C3H20Cl2N2O5Pt (P-1): theory against experiment

Volume: calculated: r2SCAN+D3(BJ) 8.87 Å³/atom; rVV10 8.997 Å³/atom; r2SCAN+rVV10 8.78 Å³/atom | lab: 9.32 Å³/atom (150 K, diffraction)